1. ZnTe (F-43m), -1.2% uniaxial strain along [110]: Stillinger-Weber (force field) E(ε) − E(0) 0.692 meV per atom, uniaxial stress σ (positive in tension) -0.670 GPa
2. BaZn2GeSi (I4mm, No. 107): SevenNet-0 (machine-learned potential) bulk modulus B_0 52 GPa
3. Cd2Sn2As3Sb (C2, No. 5): PET-OMAD-S (machine-learned potential) ΔH_f -0.06 eV atom⁻¹
4. Ir6SiGe (I-42m, No. 121): DFT-r2SCAN volume per atom 14.0 Å^3/atom
5. VMoGe4 (C2/m): DFT-r2SCAN resistivity ρ at 300 K 22.5 micro-ohm cm
6. PbTiO3 (P21/m, No. 11): PET-MAD-S 1.6 (machine-learned potential) volume per atom 15.3 Å^3/atom [measured: PbTiO3 (P4mm): volume = 12.66 Å³/atom (90 K, diffraction)]
7. YCdInO4 (R3m), on the lattice of ScCdInO4: SCAN0 calculated band gap 3.63 eV
8. Lu4SnC2P (P-6m2, No. 187): DFT-PBEsol volume per atom 18.7 Å^3/atom
9. WAl2Cu (P4/mmm, No. 123): EAM (force field) (remark: doubtful: it relaxed to a cell whose proportions differ from the given one's by over 8%) lowest zone-centre optic mode frequency (negative when imaginary) 77.37 cm⁻¹
10. SrCa2F6 (P-31m): DFT-r2SCAN volume per atom 16.8 Å^3/atom
11. MgCoGe (P4/nmm), +1.5% biaxial strain in the (001) plane: DFT-PBEsol volume per atom 15.3 Å^3/atom
12. SrFeCoSi2 (F222): DFT-HSE06 calculated band gap 0.00 eV
13. AgPbSeF (P4/nmm, No. 129), (001) in-plane biaxial strain of -1%: DFT-PBEsol lowest zone-centre optic mode frequency (negative when imaginary) 40.06 cm⁻¹, mean clamped-ion dielectric constant 10.43, zero-frequency electronic refractive index (directional average) 3.229
14. NaInH4 (Cmcm): r²SCAN+D3(BJ) (remark: without LO-TO splitting) highest optical phonon frequency at Γ 1748 cm⁻¹
15. wurtzite AlP (P63mc): PET-OMat-S (machine-learned potential) total energy per atom referenced to the zinc-blende (B3) structure 2.91 meV per atom
16. Ca2AlBiO6 (I4/m, No. 87): DFT-HSE06 calculated band gap 3.12 eV
17. Ti3NbMoAl (I4/mmm): HISS volume per atom 16.4 Å^3/atom
18. LiLuRuH6 (F-43m, No. 216): DFT-PBEsol volume per atom 8.2 Å^3/atom
19. YRu2P2 (I4/mmm, No. 139): DFT-r2SCAN volume per atom 15.6 Å^3/atom
20. Al4Ga4P3As4Sb (Pm, No. 6): B3PW91 calculated band gap 1.73 eV
21. LiCdPO4 (I-4): DFT-PBEsol ΔH_f -2.09 eV atom⁻¹
22. Ag3Al (Pm-3m, No. 221): LDA (VWN) average DOS within approximately ±0.2 eV of the Fermi level 0.301 states/eV per atom, average v_F 11.55 10⁵ m/s
23. Ge5S2Se3 (R-3m): DFT (LDA) ΔH_f -0.26 eV atom⁻¹
24. VAl (Cm, No. 8): DFT (LDA) calculated band gap 0.00 eV
25. Re5Ga (Cmmm): DFT-PBEsol (remark: without LO-TO splitting) highest optical phonon frequency at Γ 212 cm⁻¹
26. Sr2Pd3 (Immm, No. 71): DFT-PBEsol lowest zone-centre optic mode frequency (negative when imaginary) 77.36 cm⁻¹
27. CsTlLi2Sn2S4 (Cm, No. 8): DFT-PBEsol average nearest-neighbor distance at the 14-coordinate Tl site 3.643 Å
28. ZrTa3C4 (Pm-3m, No. 221): DFT-PBEsol cell length a 4.490 Å, crystal density 12.52 g cm⁻³, average nearest-neighbor distance 2.245 Å
29. MoAuAl (I4mm, No. 107): HSE12s calculated band gap 0.00 eV
30. Al4NAs3 (Pmm2), on the lattice of Ga4NAs3: DFT-PBEsol (remark: without LO-TO splitting) highest optical phonon frequency at Γ 607 cm⁻¹
31. Ti2S3Te (P3m1, No. 156): BEEF-vdW ΔH_f -1.19 eV atom⁻¹
32. TaVNi6 (Cmmm, No. 65), +2% axial strain in the [100] direction: DFT-r2SCAN average DOS within approximately ±0.2 eV of the Fermi level 0.525 states/eV per atom, E(ε) − E(0) 4.202 meV per atom, uniaxial stress σ (positive in tension) 5.827 GPa